revTPSS run on Li2BaP2 (space group I4/mmm) finished: calculated smallest direct gap = 0.280 eV
DFT-PBEsol run on Ti4RhPd (space group P4/mmm), (001) in-plane biaxial strain of -3%, no out-of-plane cell relaxation (remark: without LO-TO splitting) finished: highest-frequency Γ mode without LO–TO splitting = 356 cm-1
DFT-PBEsol run on TiHf2NbC4 (space group Pmm2), using the TiTa2NbC4 cell parameters finished: electronic density of states near the Fermi level (within about 0.2 eV) = 0.230 states/eV per atom
r²SCAN-L run on YZn3Ga4 (space group P4/mmm) finished: cell volume per atom = 17.9 A^3/atom
DFT (LDA) run on Hf3Ta2NbC6 (space group P-3m1) (remark: doubtful: it includes the strain energy of another functional's geometry) finished: heat of formation = -0.87 eV per atom
PBEsol+D3 run on CdZnSi2As4 (space group I-4) finished: lowest optical-branch frequency at the BZ center (negative for an imaginary mode) = 53.74 cm-1
DFT (LDA) run on ZrHf3N4 (space group I4/mmm) (remark: doubtful: it includes the strain energy of another functional's geometry) finished: heat of formation = -2.18 eV per atom
r²SCAN+D3(BJ) run on AuSn (space group I4/mmm) finished: electronic density of states near the Fermi level (within about 0.4 eV) = 0.438 states/eV per atom
r²SCAN-L run on TaPt2 (space group Immm), P = 6 GPa finished: cell volume per atom = 15.7 A^3/atom; vs observed: TaPt2 (Cmcm) at ambient pressure: volume 15.90 Å³/atom (diffraction)
DFT-r2SCAN run on Ru2Rh (space group C2/c), using the Ru2Ni cell parameters finished: ⟨d_NN⟩ = 2.566 angstrom, average distance from the Rh site to its 12 nearest neighbors = 2.608 angstrom
HLE17 run on Na2SiP2 (space group Ibam) finished: CBM effective mass = 0.77 m₀
mBEEF run on Ti4Pt4SiGe3 (space group P-43m) finished: heat of formation = -1.04 eV per atom
DFT-PBEsol run on Si3CGe2 (space group I-4m2), uniaxial [110] strain of -3.6% (remark: without LO-TO splitting) finished: highest-frequency Γ mode without LO–TO splitting = 581 cm-1
DFT-HSE06 run on Rh2CuAl (space group Fm-3m) (remark: without LO-TO splitting) finished: highest-frequency Γ mode without LO–TO splitting = 302 cm-1
PBEsol+DMFT run on PtRh2Zn (space group Cmmm) finished: largest long-lived d-shell local moment in the paramagnetic state = 0.100 μB, maximum equal-time d-shell moment = 1.210 μB, quasiparticle mass renormalization = 1.163
MS-PBEl run on AlSb (space group F-43m), at 1 GPa finished: cell volume per atom = 29.5 A^3/atom; vs observed: AlSb (F-43m) at ambient pressure: volume 28.86 Å³/atom (diffraction)
DFT-r2SCAN run on SnSi5C6 (space group P-4m2) (remark: without LO-TO splitting) finished: highest-frequency Γ mode without LO–TO splitting = 914 cm-1
WC run on Cs2Rb2AuBr3 (space group Cmmm) finished: heat of formation = -1.60 eV per atom
DFT (LDA) run on antiperovskite PdCu3N finished: electronic density of states near the Fermi level (within about 0.2 eV) = 0.088 states/eV per atom
optB88-vdW run on Ta9Sn2Pb (space group C2/m) (remark: doubtful: it includes the strain energy of another functional's geometry) finished: heat of formation = 0.15 eV per atom
DFT-HSE06 run on Sr6Bi3IBr2 (space group C2/m) finished: cell volume per atom = 39.5 A^3/atom
MACE-MPA-0 (machine-learned potential) run on Mg2Cu2Al (space group Immm) finished: heat of formation = -0.16 eV per atom
SevenNet-0 (machine-learned potential) run on Tl2BiOF5 (space group I4mm) (remark: without LO-TO splitting) finished: highest-frequency Γ mode without LO–TO splitting = 616 cm-1
r²SCAN+D4 run on CuC2N2Se2 (space group P-1), using the CuC2N2S2 cell parameters finished: net magnetic moment μ = 0.14 μB/atom